First-principles data

crystal	space group	system	experimental value	method	remark	average volume per atom [Å³/atom]
δ′-dititanium nitride	-	+0.8% biaxial strain in the (001) plane	unstrained Ti2N (I41/amd): volume = 12.58 Å³/atom (diffraction)	PET-MAD-S 1.6 (machine-learned potential)	-	12.7
cadmium germanium diphosphide	#160	-1.5% biaxial strain in the (0001) plane	unstrained CdGeP2 (I-42d): volume = 22.15 Å³/atom (diffraction)	DFT (LDA)	-	21.8
Si7C	P-43m	-	-	GFN1-xTB (tight binding)	-	18.9
ordered ZnSe<sub>0.5</sub>Te<sub>0.5</sub>	#156	-2% biaxial strain in the (10-10) plane	-	Stillinger-Weber (force field)	-	25.1
Rb2MnHgF6	I4/mmm	-	-	PBE+U	-	17.8
wurtzite CdTe	P63mc	-	CdTe (F-43m): volume = 34.01 Å³/atom (diffraction)	DFT-PBEsol	-	33.9
ordered Mo<sub>0.75</sub>W<sub>0.25</sub>S<sub>2</sub>	#44	-	-	PET-OMat-S+D3(BJ) (machine-learned potential)	-	17.5
Co<sub>10</sub>TiCa	#191	-1.5% biaxial strain in the (0001) plane	-	DFT-PBE	doubtful	12.8
plumbous bromide	#136	-	PbBr2 (Pnma): volume = 30.32 Å³/atom (diffraction)	SCAN	-	37.8
TiHfNi<sub>2</sub>O<sub>6</sub>	#146	-1.6% biaxial strain in the (0001) plane	-	DFT-PBEsol	-	10.2
ScYLa<sub>2</sub>O<sub>6</sub>	#38	-	-	MACE-MPA-0 (machine-learned potential)	-	15.3
zinc-blende gallium monophosphide	#216	+1.2% biaxial strain in the (001) plane	unstrained GaP (F-43m): volume = 20.24 Å³/atom (diffraction)	MACE-MPA-0 (machine-learned potential)	-	21.1